Calculations on InGaS2Se(010) surface [Cm] (7.6 Å slab) with r2SCAN yield a surface energy γ of 0.30 J/m^2. Calculations on a neutral Al vacancy (4-fold site) in NbCo2Al3 [P4/mmm] (24-atom cell) with PBEsol yield a D(E) averaged from about 0.4 eV below to about 0.4 eV above EF of 0.515 states/eV per atom. With DD-r2SCANH, we obtain for In2ZrBr6 [R-3] a theoretical Eg of 3.41 eV. Calculations on ordered Y2NiSi0.5Ge1.5 [Cm] with PBEsol yield a density ρ of 6.282 g/cm^3, an average nearest-neighbor distance of 2.600 angstrom, an a of 10.27 angstrom, a length of lattice vector b of 4.168 angstrom, a lattice constant c of 10.05 angstrom and a cell angle beta (conventional cell) of 117.8 deg. Calculations on a neutral Ni vacancy (5-fold site) in Ni4GeSi [P4mm] (24-atom cell) with LDA yield a D(E) averaged from about 0.4 eV below to about 0.4 eV above EF of 0.323 states/eV per atom. Calculations on V3AgS6 [R-3] with vdW-DF-cx (remark: doubtful: it includes the strain energy of another functional's geometry) yield a heat of formation of -0.93 eV per atom. With PBEsol, we obtain for Au3Ag3In2 [Pmmm] an a of 4.221 angstrom, a length of lattice vector b of 4.261 angstrom, a lattice constant c of 7.930 angstrom, a density ρ of 13.32 g/cm^3, an average nearest-neighbor distance of 2.893 angstrom and an average nearest-neighbor distance around Ag (CN = 12) of 2.935 angstrom. Calculations on SrOs2O6(11-20) surface [P-31m] (10.6 Å slab) with HSE06 (remark: doubtful: the cells may differ in a second way, such as a distortion that only some of them made, so their differences needn't come from the stated change) yield an IP of 4.78 eV. Calculations on a neutral Zr monovacancy (V_Zr) (site 1 of 3) in Zr10Si7 [P-31m] (34 atoms per supercell) with LDA yield a D(E) averaged from about 0.4 eV below to about 0.4 eV above EF of 0.621 states/eV per atom. With MS-PBEl, we obtain for a neutral Pd-on-Au antisite defect (Pd_Au) (site 2 of 2) in PdAu6Sn [P-6m2] (pure-element reservoirs, 24-atom supercell) (remark: doubtful: it includes the strain energy of another functional's geometry) an E_f of -0.33 eV. With LDA, we obtain for LaGa6(101) surface [P4/nbm] (11.8 Å slab) a D(E) averaged from about 0.2 eV below to about 0.2 eV above EF of 0.353 states/eV per atom. With r2SCAN, we obtain for Ba2AgAuAs2(11-20) surface [P-6m2] (6.8 Å slab) an electron affinity (EA) of 3.48 eV. Calculations on KTlS [P2_1/m] with HSE06 yield a theoretical Eg of 2.21 eV. With r2SCAN, we obtain for ordered Y3Au2Al0.5Ga0.5 [I4/mmm] a bulk modulus K of 83 GPa. With HSE06, we obtain for a 2D form of molybdenum dioxydichloride [Cc] (2 ML) a theoretical direct band gap of 3.279 eV. With PBEsol, we obtain for a Sn-on-In substitution (Sn_In) in ordered In0.5Al1.5BP3 [P1] (substitution level 1/4) a ΔE_sub of 0.76 eV. As measured, Ga3AlN4 (alloy, P63mc) has a band gap of 3.95 eV (film, 106 nm, 300 K, spectroscopic ellipsometry). Calculations on S substituting for N (site 4 of 4) in Ga3AlN4 [R3m] (1 in 16) with TASK yield a theoretical widest DOS gap near the Fermi level EF of 2.310 eV and a theoretical energy gap between occupied and unoccupied states of 0.000 eV. Calculations on RhAuCuZn [F-43m] with PBEsol yield a second-order elastic constant C44 of 104.3 GPa and a ν (Hill average) of 0.364. Calculations on a sheet of BaSeS [Cmcm] (2 layers) with HSEsol yield a theoretical Eg of 1.93 eV. With PBEsol, we obtain for a neutral Se monovacancy (V_Se) (site 3 of 4) in ordered Cd0.75Hg0.25Se [Pm] (pure-element reservoirs, 32-atom supercell) an E_f of 1.84 eV. Calculations on TaCo5(100) surface [Cmmm] (7.1 Å slab) with r2SCAN yield a net magnetic moment μ of 1.21 μB per atom. Calculations on SrZn2F6(010) surface [C2/m] (6.0 Å slab) with HSE06 yield a surface energy γ of 0.45 J/m^2. Calculations on Pb substituting for In (site 1 of 2) in Ca2In3 [Fdd2] (1 in 18) with r2SCAN+SOC yield a D(E) averaged from about 0.4 eV below to about 0.4 eV above EF of 0.403 states/eV per atom. Calculations on Nb6Mo(100) surface [C2/m] (5.1 Å slab) with SOGGA yield a D(E) averaged from about 0.2 eV below to about 0.2 eV above EF of 1.344 states/eV per atom.